formula  symmetry  case  theory  result  experimental value
K3Be2(N3)N2  Aea2  -  r²SCAN  magnetic moment 0.00 Bohr magnetons per atom  -
ThSiO4  I41/amd  -  r²SCAN  V/N 13.5 Å^3/atom  volume = 13.39 Å³/atom (diffraction)
Cu2GaRhO4  R-3m  temperature: 300  Boltzmann equation in r²SCAN  directionally averaged lattice contribution to the thermal conductivity at 300 K (DFT, r2SCAN) 35.4 W/(m K); lattice thermal conductivity along the least conductive direction at 300 K (BTE, r2SCAN) 27.74 W/(m K); κL anisotropy (max/min) at 300 K from the r²SCAN phonon BTE 1.83; average relative linewidth ⟨Γ/ω⟩ at 300 K from the r2SCAN phonon Boltzmann equation 1.2 %; relative coherence contribution to the lattice thermal conductivity at 300 K (BTE, r2SCAN) 1 %  -
Ni4BeB4  C2/m  -  r²SCAN  V/N 7.8 Å^3/atom  -